Simulation summary

Task: estimate the HSE06+D3 result for C6H7N3OS (space group P21/c) (at 4 GPa).
Answer: volume 8.7 Å³ per atom
As measured, C6H7N3OS (P21/c) at ambient pressure has a volume of 10.88 Å³/atom (293 K, diffraction).